First-principles data

At the r2SCAN meta-GGA level, Al7Sb5As2 (R3m) (-1% biaxial strain in the (0001) plane) shows a calculated E_g^dir of 0.921 eV. According to rev-vdW-DF2, distorted-rutile NbO2 (I41/a) (+1% biaxial strain in the (001) plane) has a calculated E_g^dir of 0.539 eV. According to HSE06+D3, monoclinic C2H6Cd (P21/c) (at 1 GPa) has a calculated E_g^dir of 5.003 eV. At the HSE06 hybrid DFT level, B-Ta2O5 (C2/c) (-1.5% uniaxial strain along [100]) shows a calculated E_g^dir of 4.963 eV, a strain energy of 2.537 meV atom⁻¹ and a uniaxial stress (tension positive) of -4.286 GPa. Experimentally, unstrained Ta2O5 (Amm2) has a band gap of 4.0 eV (powder, diffuse reflectance). At the HSE06 hybrid DFT level, double perovskite MgLa2GeO6 (-1% biaxial strain in the (0001) plane) shows a calculated E_g^dir of 6.256 eV, a strain energy of 2.875 meV atom⁻¹ and an average in-plane normal stress (+ tensile, − compressive) of -3.717 GPa. At the DD-RSH-CAM level, monoclinic C5H5FIN (P21/m) (at 3 GPa) shows a calculated E_g^dir of 4.067 eV. At the DD-PBE0 level, monoclinic C5FeO5 (C2/c) (at 0.5 GPa) shows a calculated E_g^dir of 6.765 eV. At the r2SCAN meta-GGA level, rhombohedral Cd5Zn2Te7 (R3m) shows a calculated E_g^dir of 1.146 eV.